Computed values

BGaP2(100) surface (P-4m2), t_film = 8.8 Å by r2SCAN+rVV10 (remark: doubtful: it includes the strain energy of another functional's geometry) -> γ_surf 1.23 J m-2
1T-NiTe2 (P-3m1), (10-10) surface, 6.6 Å film by LDA -> electron work function 5.19 eV [experimental value: NiTe2 (P-3m1): work function = 4.5 eV (single crystal, (0001) face, 300 K, low-energy cutoff in two-photon photoemission)]
ZrS2 (P21/c), (001) surface, 12.4 Å film by PBEsol -> E_vac − E_VBM 5.44 eV [experimental value: ZrS2 (P-3m1): ionisation energy = 6.9 eV (single crystal, (001) face, photoemission threshold)]
L12 AlCu3 by EAM (force field) -> mixing energy relative to Cu and Al in the Fm-3m structure -236.5 meV per atom